DFT results

Compound; Symmetry; Case; Functional; Remark; Result; measured
Hf2TaNbC4; Imma, No. 74; ordered, space group Imma, 62% unlike pairs; SCAN; doubtful: it includes the strain energy of another functional's geometry; heat of formation -0.90 eV atom⁻¹; -
CdZrO3 (cadmium zirconate); R3c, No. 161; +1.5% uniaxial deformation along [1-100]; PBEsol; -; calculated lowest direct bandgap 2.519 eV; -
CdI2-type hafnium diselenide; -; -; LDA; -; "modulus of rigidity (Hill average) 27.77 GPa; Hill Young's modulus E_H 66.30 GPa; C11 122.8 GPa; C12 23.54 GPa; C13 7.72 GPa; C33 44.54 GPa"; -
NbSn3S4Se4; Pm; -; PBE+D3(BJ); -; "density ρ 5.159 g/cm3; mean nearest-neighbor separation 2.527 Å; unit-cell edge length a 6.706 Å; cell length b 3.634 Å; lattice parameter c 11.91 Å; conventional unit-cell parameter β 97.89 degrees"; -
ordered ZnTe0.5Se0.5; P-4m2, No. 115; -0.5% equibiaxial strain in (100); Stillinger-Weber (force field); -; V/N 25.5 A^3/atom; -
bismuth-IV; Cmce, No. 64; -0.8% equibiaxial strain in (001); PBEsol; -; V/N 30.6 A^3/atom; unstrained Bi (R-3m): volume 35.07 Å³/atom (78 K, diffraction)
rock-salt zirconium nitride; -; -; revPBE; -; "D(E) averaged from about 0.2 eV below to about 0.2 eV above E_F 0.332 states/eV per atom; Fermi-surface average of v_F 10.19 10⁵ m/s"; -
GeSiN2O; Cm, No. 8; -; HSE06@PBE; -; calculated band gap 4.93 eV; -
LaSnAlTiO6; F-43m; -; PBE; -; effective mass of electrons 1.41 m₀; -
Cu2CdSn; P-6m2; +2.4% biaxial strain in the (11-20) plane; PBEsol; -; "D(E) averaged from about 0.2 eV below to about 0.2 eV above E_F 0.461 states/eV per atom; Fermi-surface average of v_F 9.444 10⁵ m/s; mean in-plane stress σ_∥ (positive = tensile) 0.937 GPa"; -
CsHgSb; P6_3/mmc, No. 194; -; PET-MAD-S 1.6+D3(BJ) (machine-learned potential); without LO-TO splitting; highest phonon wavenumber at q = 0 (without LO–TO splitting) 136 cm^-1; -
TiGe3O8; C2/m, No. 12; -1% equibiaxial strain in (010); r2SCAN+rVV10; -; m_h* (harmonic average over directions) 1.394 m₀; -
hexagonal chromium disilicide; -; -2.4% uniaxial deformation along [0001]; r2SCAN; -; calculated lowest direct bandgap 0.736 eV; unstrained CrSi2 (P6222): smallest direct gap 0.67 eV (optical absorption)
Ca2TiRuO6; P4/mmm, No. 123; -; PBEsol; -; "density ρ 4.748 g/cm3; mean nearest-neighbor separation 2.070 Å; unit-cell edge length a 5.468 Å; lattice parameter c 3.802 Å; ⟨d⟩ from the Ru site to its 6 NNs 1.933 Å"; -
ordered Nb0.5Ta0.5; Cmmm, No. 65; -; PBE; -; heat of formation 0.00 eV atom⁻¹; -
TaWSSe3; P3m1, No. 156; (0001) plane strained biaxially by +1.5%, remaining dimensions unchanged; optB88-vdW; -; "D(E) averaged from about 0.2 eV below to about 0.2 eV above E_F 0.439 states/eV per atom; energy relative to the unstrained structure 6.662 meV/atom; mean in-plane stress σ_∥ (positive = tensile) 3.237 GPa"; -
Co3Pd3In2Bi2; Pmm2, No. 25; +2% equibiaxial strain in (010); PET-OMat-S (machine-learned potential); -; "energy relative to the unstrained structure 8.703 meV/atom; mean in-plane stress σ_∥ (positive = tensile) 3.571 GPa"; -
YSc2InN4; Pmm2, No. 25; +1% equibiaxial strain in (001); PET-OMAD-S (machine-learned potential); -; V/N 12.5 A^3/atom; -
AsSbSeTe2; Imm2, No. 44; -; PET-MAD-S 1.6 (machine-learned potential); -; V/N 28.2 A^3/atom; -
HfSi7C8; P3m1; -; LDA; -; effective mass of electrons 1.16 m₀; -
4H-silicon carbide; P6_3mc, No. 186; -0.75% equibiaxial strain in (0001); r2SCAN; -; calculated band gap 2.58 eV; unstrained SiC (4H, P63mc): band gap 3.23 eV (indirect)
BiSbTe3; R3m, No. 160; -2.25% equibiaxial strain in (0001); CHGNet 0.3.0+D3(BJ) (machine-learned potential); -; lowest optical phonon frequency at Γ (imaginary shown as negative) 19.44 cm^-1; -
WZrSe4; P3m1; -; rev-vdW-DF2; -; D(E) averaged from about 0.2 eV below to about 0.2 eV above E_F 0.348 states/eV per atom; -
ZrNbTa2Si4; Pmmm, No. 47; P = 6 GPa; PBEsol; -; V/N 15.4 A^3/atom; -
WMo2ReS8; P3m1, No. 156; +2% equibiaxial strain in (0001); optB88-vdW; -; net magnetic moment μ 0.04 μB/atom; -
C15 CaPd2; Fd-3m; -; PBE; -; calculated band gap 0.00 eV; -
BaPbZr2O6; Cm, No. 8; -0.75% equibiaxial strain in (100); SevenNet-l3i5 (machine-learned potential); -; "energy relative to the unstrained structure 1.303 meV/atom; mean in-plane stress σ_∥ (positive = tensile) -1.901 GPa"; -
ZrSiCSn; Pmn2_1, No. 31; -; r2SCAN; -; D(E) averaged from about 0.2 eV below to about 0.2 eV above E_F 0.485 states/eV per atom; -
ordered Hf0.25Zr0.75O2; P-42m, No. 111; -; PBEsol; -; calculated lowest direct bandgap 4.188 eV; -
zinc-blende ZnSe; F-43m; -; LDA; doubtful; "mean high-frequency relative permittivity 7.562; static refractive index n(0) averaged over directions 2.750"; electronic permittivity 6.2, refractive index 2.66 (wavelength given as 500-600 nm)
NiAg; R-3m; +1.5% uniaxial strain along [0001]; PBE; -; "Fermi-surface average of v_F 3.137 10⁵ m/s; energy relative to the unstrained structure 1.840 meV/atom; uniaxial tensile stress (negative in compression) 2.632 GPa"; -
monoclinic lanthanum tantalate; -; -; AM05; doubtful: it includes the strain energy of another functional's geometry; heat of formation -3.19 eV atom⁻¹; -